GGA-PBEsol predicts that K2MgSb in P4/nmm has a volume per atom of 40.1 Å^3/atom.
GGA-PBEsol gives LiPd2Al4 in R-3m a volume per atom of 15.2 Å^3/atom.
r²SCAN+U gives K2 O9 Ti4 in No. 12 a volume per atom of 13.4 Å^3/atom.
r²SCAN gives Ca9Pd in P63/mcm a volume per atom of 40.2 Å^3/atom.
r²SCAN gives F17 K3 Pb5 Th1 in No. 1 a volume per atom of 16.4 Å^3/atom.
r²SCAN+U gives Cs2 Cu3 O3 Tl1 in No. 82 a volume per atom of 23.2 Å^3/atom.
r²SCAN gives cubic NiP2 in No. 205 a volume per atom of 13.4 Å^3/atom. Experiment gives NiP2 (C2/c) a volume of 14.59 Å³/atom (diffraction).
r²SCAN predicts that C3 Hf2 Mg2 N8 in No. 166 has a volume per atom of 11.8 Å^3/atom.
r²SCAN predicts that Ga3 Ti1 in No. 139 has a volume per atom of 15.3 Å^3/atom.
r²SCAN predicts that TiSnO3 in I4 has a volume per atom of 14.6 Å^3/atom.
r²SCAN+rVV10 predicts that Ir1 K1 Sr2 in No. 166 has a volume per atom of 44.8 Å^3/atom.
r²SCAN+rVV10 gives As1 Ru1 Sb1 in No. 14 a volume per atom of 18.9 Å^3/atom.
r²SCAN gives Mn6 Ni1 P24 Pt1 Th2 in No. 148 a volume per atom of 14.6 Å^3/atom.
r²SCAN gives In1 Ir1 Na2 S4 in No. 91 a volume per atom of 19.1 Å^3/atom.
r²SCAN predicts that Lu3 O7 V1 in No. 12 has a volume per atom of 13.4 Å^3/atom.
r²SCAN gives Cs3Y2ScSe3S3 in Cm a volume per atom of 29.8 Å^3/atom.
r²SCAN predicts that C4 O1 Si4 in No. 164 has a volume per atom of 10.2 Å^3/atom.
r²SCAN+rVV10 gives Ga7Hf16N16Cl16 in P-3 a volume per atom of 18.4 Å^3/atom.
r²SCAN+rVV10 predicts that K2CdSiO4 in Pca21 has a volume per atom of 15.5 Å^3/atom.
r²SCAN predicts that Ag1 Cu1 Te4 W1 in No. 23 has a volume per atom of 31.2 Å^3/atom.
r²SCAN+rVV10 predicts that Br4 Ge1 in No. 215 has a volume per atom of 34.5 Å^3/atom. In experiments on Br4 Ge1 (P21/c), the volume is 34.68 Å³/atom (93 K, diffraction).
r²SCAN gives Al1 Ba2 O5 Y1 in No. 11 a volume per atom of 16.1 Å^3/atom.
r²SCAN+rVV10 predicts that Cu1 Na2 Sb1 Te4 in No. 121 has a volume per atom of 34.6 Å^3/atom.
r²SCAN gives Cu4B4TeSe7 in P1 a volume per atom of 17.5 Å^3/atom.
r²SCAN gives Ga3 Rh4 Zn2 in No. 139 a volume per atom of 13.5 Å^3/atom.
r²SCAN predicts that Ni4SiTe2 in R-3m has a volume per atom of 17.0 Å^3/atom.
r²SCAN predicts that CdAsP in I212121 has a volume per atom of 23.9 Å^3/atom.
r²SCAN gives As2 Ca1 Pd2 in No. 139 a volume per atom of 18.9 Å^3/atom.
r²SCAN gives Au1 Ga1 Mg4 Si1 in No. 123 a volume per atom of 19.3 Å^3/atom.
r²SCAN gives Ba1 Pd4 Sb3 in No. 63 a volume per atom of 24.0 Å^3/atom.
r²SCAN predicts that Mo3 Re3 Tc2 Zr4 in No. 187 has a volume per atom of 17.6 Å^3/atom.
r²SCAN predicts that C2 N1 O2 Sc6 in No. 164 has a volume per atom of 13.1 Å^3/atom.